At the r2SCAN level, a freestanding sheet of ordered TiS1.5Se0.5 (εxx = +2%, other strain components zero, x ∥ shortest lattice vector) shows an ionization potential (IP) of 6.63 eV.
At the GFN1-xTB (tight binding) level, WMoS2Se2 (space group P3m1) (remark: without LO-TO splitting) shows a highest phonon wavenumber at q = 0 (without LO–TO splitting) of 419 cm⁻¹.
According to PBE, LaLuGa2O6 (space group P4/mmm) has a mass density of 7.925 g/cm³, a mean nearest-neighbour distance of 2.086 Å, a unit-cell edge length a of 5.468 Å, a cell parameter along the c axis of 3.850 Å and a mean bond length between the Ga site and its 6 nearest neighbours of 1.931 Å.
According to PBE0@PBE, CdF2 (space group P42/mnm) (+2.4% (001) biaxial strain, out-of-plane dimension fixed) has a calculated minimum vertical band gap of 5.702 eV. In experiments on unstrained CdF2 (Fm-3m), the smallest direct gap is 8.4 eV.
According to PET-OMAD-S (machine-learned potential), Hf2ZrTiO8 (space group P-4m2) (+0.8% (001) biaxial strain) has a volume of 13.3 Å³/atom.
According to GW (G₀W₀@PBEsol), ordered Ge0.25Si0.75O2 (space group C2/m) has a calculated VBM–CBM gap of 6.77 eV.
According to PET-OMat-S (machine-learned potential), WS3 (space group Imma) has a volume of 20.0 Å³/atom.
At the SevenNet-l3i5 (machine-learned potential) level, Ag2TaSbO6 (space group R-3) (remark: without LO-TO splitting) shows a highest phonon wavenumber at q = 0 (without LO–TO splitting) of 832 cm⁻¹.
According to PBEsol, S (space group P3121) has an electron effective mass of 1.46 m_e.
At the MACE-MPA-0 (machine-learned potential) level, WP (space group P-6m2) (remark: without LO-TO splitting) shows a highest phonon wavenumber at q = 0 (without LO–TO splitting) of 314 cm⁻¹.
At the r2SCAN level, ordered Ge0.5Si0.5O2 (space group I-4) (-2.4% (110) biaxial strain) shows an electron effective mass of 0.53 m_e.
At the AM05 level, SiSn (space group R3m) shows a density of states within about 0.2 eV of the Fermi energy of 0.098 states/eV per atom.
At the HSE06@PBE level, a freestanding sheet of ordered W0.5Mo0.5Se2 (uniaxial strain of +1.5% in the sheet plane, transverse to the shortest primitive vector) shows a calculated VBM–CBM gap of 2.06 eV.
At the r2SCAN level, CuAlO2 (space group P3m1) shows a volume of 11.0 Å³/atom. When CuAlO2 (R-3m) is measured, the volume is 10.04 Å³/atom (diffraction).
At the SevenNet-0 (machine-learned potential) level, Ge2Si9C (space group P3m1) (-0.8% biaxial strain in the (0001) plane) shows a strain energy of 1.099 meV/atom and a mean in-plane normal stress in the tension-positive convention of -1.145 GPa.
At the RPBE level, Ti2CuAl (space group Pmmm) shows a density of states within about 0.2 eV of the Fermi energy of 0.943 states/eV per atom and an average band velocity magnitude at EF of 3.185 10⁵ m/s.
At the LDA level, ZnO (space group F-43m) shows a calculated minimum vertical band gap of 0.638 eV. In the lab, it shows a band gap of 3.27 eV (zinc blende).
At the SevenNet-0 (machine-learned potential) level, Zn3S2Te (space group P3m1) shows a bulk modulus B0 of 61 GPa.
According to PBEsol, a sheet of WMoS2Te2 (+2% biaxial strain in its plane) (remark: doubtful: the gap is so narrow that the bands may be crossed or inverted) has a calculated minimum vertical band gap of 0.132 eV.
At the PBE level, a freestanding sheet of Pt3GeSe4 (remark: doubtful) shows an ionization potential (IP) of 5.47 eV.
At the LDA level, Li4AgF5 (space group R-3m) shows a volume of 8.7 Å³/atom.
According to PBEsol, InTe (space group Immm) has a bulk modulus B0 of 49 GPa. Measurements on InTe (I4/mcm) find a bulk modulus of 28.7 GPa (high-pressure diffraction).
At the r2SCAN+rVV10 level, CuSe (space group P4/nmm) shows a unit-cell edge length a of 3.742 Å, a cell parameter along the c axis of 5.382 Å, a mass density of 6.279 g/cm³ and a mean nearest-neighbour distance of 2.413 Å. When CuSe (P63/mmc) is measured, the density is 5.99 g/cm³ (298 K).
According to r2SCAN, MnSiSb2 (space group P3m1) (+1.5% (0001) biaxial strain) has a magnetic moment of 0.97 μ_B/atom.
According to PBEsol, SiO2 (space group Pna21) (ε_[001] = +0.8%, uniaxial) has a strain energy of 0.172 meV/atom and a uniaxial stress (tension positive) of 0.486 GPa.
According to PBE+D3(BJ), AlBNSb (space group P-6m2) has a volume of 16.0 Å³/atom.
At the PET-OMAD-S (machine-learned potential) level, 2H-CuInO2 (space group P63/mmc) shows a wavenumber of the lowest-lying optical phonon at the Brillouin zone centre (negative if imaginary) of 30.18 cm⁻¹.
At the HSE06@PBE level, ordered Cd0.5Zn0.5Te (space group R3m) (-2.25% (0001) biaxial strain) shows a calculated VBM–CBM gap of 1.70 eV.
At the PBEsol level, wurtzite MgTe (space group P63mc) (Cmc21 symmetry before relaxation) shows a volume of 33.4 Å³/atom. Measurements on it find a volume of 32.42 Å³/atom (diffraction).
At the PET-MAD-S 1.6 (machine-learned potential) level, InAl2P2Sb (space group P3m1) shows a bulk modulus B0 of 64 GPa.
At the PBEsol level, AlIn2GaAs4 (space group P-42m) (ε_[001] = +0.8%, uniaxial) (remark: without LO-TO splitting) shows a highest phonon wavenumber at q = 0 (without LO–TO splitting) of 334 cm⁻¹.
At the PBE+D3(BJ) level, NiPS3 (space group C2/m) (+1% (001) biaxial strain) shows a maximum local spin moment of 1.090 μB, a strain energy of 1.876 meV/atom and a mean in-plane normal stress in the tension-positive convention of 1.803 GPa. As measured, unstrained NiPS3 (monoclinic layered honeycomb, C2/m) has an ordered moment of 1.05 μB (for Ni, quoted from earlier experiment).